Formula, Space group, Case, expt., Functional, Remark, Cell volume per atom [Å3/atom]
lead titanate, "P4mm, #99", +1.2% biaxial strain in the (001) plane, "unstrained PbTiO3 (P4mm): volume 12.68 Å³/atom (298 K, diffraction)", vdW-DF-C09, -, 12.4
FeNi21InSi6, "F-43m, #216", -, -, GGA-PBE, -, 11.9
barium aluminum niobate, "Fm-3m, #225", -, -, GGA-PBEsol, -, 12.6
CdCl2, R-3m, -1% biaxial strain in the (0001) plane, unstrained CdCl2 (R-3m): volume 24.94 Å³/atom (diffraction), PBE+D3(BJ), -, 24.7
lonsdaleite (carbon), -, -, volume 5.56 Å³/atom (diffraction), revPBE, -, 5.8
MgZn2O3, "P63mc, #186", at 3 GPa, -, PET-OMat-S (machine-learned potential), -, 12.1
ordered Hf0.5Zr0.5Cl4, "P2, #3", +1% biaxial strain in the (001) plane, -, PET-OMAD-S+D3(BJ) (machine-learned potential), -, 25.9
GeSc2S2Te2, R3m, -, -, rev-vdW-DF2, -, 26.3
hafnium oxide, "Pca21, #29", +2% biaxial strain in the (001) plane, unstrained HfO2 (P21/c): volume 11.53 Å³/atom (diffraction), SCAN, -, 11.2
In2SeS, R3m, -, -, PBE+D3, -, 28.3
NiAs-type chromium monotelluride, "P63/mmc, #194", -, volume 21.31 Å³/atom (diffraction), GGA-PBE, not the ground state, 22.0
distrontium iridium tetroxide, "I4/mmm, #139", at 4.5 GPa, Sr2IrO4 (I41/acd) at ambient pressure: volume 13.89 Å³/atom (diffraction), PET-MAD-S 1.6 (machine-learned potential), -, 13.4
paraelectric antimony sulfoiodide, -, +1.2% uniaxial strain along [010], unstrained SbSI (Pnma): volume 29.73 Å³/atom (diffraction), r²SCAN+D3(BJ), -, 30.2
PtSSe, P-1, P-1 order with 62% unlike pairs, -, PBE+D3(BJ), -, 18.6
TiSi3O8, "R3m, #160", -, -, revPBE, -, 19.3
germanium telluride, "P63/mmc, #194", -, GeTe (Fm-3m): volume 26.81 Å³/atom (diffraction), SevenNet-0 (machine-learned potential), -, 27.3
HfZrSnO6, P3m1, -, -, PET-OMat-S (machine-learned potential), -, 11.2
SrTiN2, "P4/nmm, #129", at 20 GPa, -, MACE-MPA-0+D3(BJ) (machine-learned potential), -, 12.7
divanadium hydride, "I41/amd, #141", +1% biaxial strain in the (100) plane, -, PET-MAD-S 1.6 (machine-learned potential), -, 9.7
NbNO, "I41md, #109", -, NbNO (P21/c): volume 10.65 Å³/atom (diffraction), WC, -, 13.1
In2AlSb2As, "P3m1, #156", -, -, PET-MAD-S 1.6 (machine-learned potential), -, 30.8
InGa2AlSe6, Cm, -, -, GGA-PBE, -, 26.3
WC-type MoN, P-6m2, -, MoN (P63mc): volume 10.01 Å³/atom (diffraction), MACE-MPA-0 (machine-learned potential), -, 9.9
Li2PdO2, "Immm, #71", -1.5% uniaxial strain along [010], unstrained Li2PdO2 (Immm): volume 10.41 Å³/atom (diffraction), GGA-PBEsol, -, 10.1